According to DFT-HSE06, Ag3Cl6Sc [R-3] has a computed smallest direct gap of 4.33 eV.
At the r2SCAN+rVV10 level, FrPbI3 [Pnma] shows a computed smallest direct gap of 2.00 eV.
According to r2SCAN+rVV10, HO2V [Cmc2_1] has a computed smallest direct gap of 0.88 eV.
In the lab, Al2MgS4 (Pnma) shows a band gap of 4.14 eV (single crystal, 300 K, optical energy gap). At the DFT-PBE level, Al2MgS4 [I-4] shows a computed smallest direct gap of 3.58 eV.
At the DFT-HSE06 level, Ag2BiO6Ta [R-3] shows a computed smallest direct gap of 1.64 eV.
At the r2SCAN+U level, AgFeOF2 [Ima2] shows a computed smallest direct gap of 2.36 eV.
According to r2SCAN+rVV10, BLi4N5 [Cmmm] has a computed smallest direct gap of 2.25 eV.
At the DFT-HSE06 level, double perovskite Ba2MgO6U shows a computed smallest direct gap of 3.95 eV.